Calculated properties

compound; space group; functional; cell parameter a [Å]; c-axis length [Å]; lab value
1T-VS₂; #164; rVV10; 3.245; 5.818; a = 3.23 Å